DFT-PBEsol predicts that tetragonal tungsten niobium silicide WNb2Si2 [No. 127] (remark: without LO-TO splitting) has an ω_max(Γ) of 476 cm-1. PBEsol on HSE06 bands + spin-orbit coupling predicts that GeSiO4 [Cmmm] has an electron mobility (directional average, 300 K) of 349.0 cm2/V·s. DFT-r2SCAN predicts that tetragonal francium gallium oxide FrGaO2 [No. 122] has a static k value of 13. r²SCAN50 gives Mg2SeTe [P4/mmm] a theoretical Eg of 3.7 eV. DFT-HSE06 gives ZrPtZn [Cmcm] (remark: without LO-TO splitting) an ω_max(Γ) of 219 cm-1. RS-DDH predicts that cubic ordered Sr0.25Ca0.75O [No. 221] has a theoretical lowest direct band-gap energy E_dir of 6.033 eV. rev-vdW-DF2 gives monoclinic Al2TeS4 [No. 12] (remark: without LO-TO splitting) an ω_max(Γ) of 518 cm-1. DD-r²SCANH+SOC predicts that Li3H3I2ClBr3 [Cm] (+1% biaxial strain in the (001) plane) has a theoretical Eg of 6.7 eV. DFT-PBEsol predicts that tetragonal tungsten titanium carbide WTi4C5 [No. 87] has an elastic stiffness constant C33 of 669.8 GPa, an elastic stiffness constant C44 of 196.8 GPa, a Poisson's ratio (Voigt–Reuss–Hill average) of 0.201, a speed of sound (longitudinal, polycrystalline) of 9.017 km/s, a transverse acoustic velocity vT in polycrystalline form of 5.516 km/s and a θD from elastic constants of 844.5 K. MS1 gives tetragonal Ru2PtNi intermetallic [No. 99] a mean density of states in a window of roughly ±0.2 eV centred on EF of 1.134 states/eV per atom and a Fermi velocity averaged over the Fermi surface of 4.045 10⁵ m/s. HSEsol predicts that hexagonal Sn2CGe [No. 186] has a mean density of states in a window of roughly ±0.2 eV centred on EF of 0.125 states/eV per atom. MACE-MPA-0 (machine-learned potential) gives tetragonal silver thallium telluride AgTlTe [No. 129] a compression modulus of 25 GPa. PET-MAD-S 1.6 (machine-learned potential) gives tetragonal nickel silicide NiSi [No. 141] a volume of 11 Å³/atom. In experiments on NiSi (Pnma), the volume is 12.15 Å³/atom (diffraction). DFT-HSE06 gives tetragonal zircon VBiO4 (+0.75% biaxial strain parallel to (001)) a theoretical lowest direct band-gap energy E_dir of 3.958 eV, an E_strain of 0.897 meV/atom and an average in-plane normal stress (+ tensile, − compressive) of 1.323 GPa. DFT-r2SCAN predicts that BaCaGe4O10 [P1] has a mean high-frequency relative permittivity of 3.679 and a direction-averaged n(0) of 1.918. r²SCAN+D3(BJ) gives tetragonal sodium thallium niobium oxide Na2TlNbO4 [No. 121] (-1% biaxial strain parallel to (001)) a volume of 16 Å³/atom. DFT-PBEsol predicts that tetragonal CdSr2O2ClBr [No. 107] has an electron effective mass m* of 0.30 m0. DFT-HSE06 predicts that hexagonal NbAl3 intermetallic [No. 194] has a theoretical Eg of 0.0 eV. Measurements on NbAl3 (tI8 (Al3Ti type), I4/mmm) find a band gap of 0 eV (a metal, no gap). DFT-r2SCAN predicts that hexagonal BaHSBr [No. 186] has a volume of 30 Å³/atom. DFT-r2SCAN gives hexagonal HfZrZn intermetallic [No. 194] (constrained to the HfZrAl lattice) a ρ × λ parallel to the c axis of 7.894 10⁻¹⁶ Ω m². DFT-HSE06 predicts that CaRuGa2 [P4/mmm] has a compression modulus of 91 GPa. GLLB-SC predicts that delafossite InAgO2 (uniaxial strain ε = +1.2% along [1-100]) has a theoretical lowest direct band-gap energy E_dir of 2.035 eV. Measurements on unstrained InAgO2 (3-layer polytype, R-3m) find a smallest direct gap of 3.0 eV (powder, diffuse reflectance). DFT (LDA) predicts that tetragonal ordered W0.5Mo0.5Ru [No. 123] (remark: without LO-TO splitting) has an ω_max(Γ) of 220 cm-1. PET-MAD-S 1.6 (machine-learned potential) gives KF2H [P63/mmc] a volume of 17 Å³/atom. In experiments on KF2H (I4/mcm), the volume is 13.68 Å³/atom (diffraction). DFT-PBEsol gives tetragonal cesium molybdenum fluoride Cs2MoF5 [No. 123] (remark: not the ground state; doubtful) a harmonic average of the effective mass of holes over crystal directions of 2.579 m0. DFT-PBEsol predicts that rhombohedral lanthanum copper oxide LaCuO3 [No. 167] (uniaxial strain ε = +2.4% along [11-20]) has a mean density of states in a window of roughly ±0.2 eV centred on EF of 0.269 states/eV per atom, an E_strain of 2.309 meV/atom and an axial stress under uniaxial loading (tensile positive) of 3.457 GPa. PET-MAD-S 1.6 (machine-learned potential) gives InGa2B2Sb5 [R3m] an enthalpy of formation of 0.2 eV atom⁻¹. r²SCAN+SOC predicts that orthorhombic ZrAgInSn intermetallic [No. 47] has a mean density of states in a window of roughly ±0.2 eV centred on EF of 0.345 states/eV per atom and a Fermi velocity averaged over the Fermi surface of 6.426 10⁵ m/s. DFT (LDA) predicts that PdCu5 [P-62m] has a mean density of states in a window of roughly ±0.2 eV centred on EF of 0.340 states/eV per atom. DFT (LDA) predicts that orthorhombic NbCu intermetallic [No. 63] has a mean density of states in a window of roughly ±0.2 eV centred on EF of 0.685 states/eV per atom. DFT-PBEsol gives monoclinic Ag4Li4SeS3 [No. 8] a volume of 18 Å³/atom. DFT-r2SCAN predicts that orthorhombic Al2B3N5 [No. 44] has a compression modulus of 293 GPa.